[PET-MAD-S 1.6+D3(BJ) (machine-learned potential)] Cd2Zn2Se2TeS [P31m]: bulk modulus = 54 GPa
[PBEsol] Pd3V [Pm-3m]: bulk modulus = 212 GPa; vs observed: Pd3V (I4/mmm): bulk modulus = 180.3 GPa (ultrasonic sound velocities at 10 MHz)
[SevenNet-l3i5 (machine-learned potential)] InN4Sc2Y [I4/mmm]: bulk modulus = 176 GPa
[PBEsol] zirconium orthogermanate [Cmmm]: bulk modulus = 218 GPa; vs observed: ZrGeO4 (I41/a): bulk modulus = 238 GPa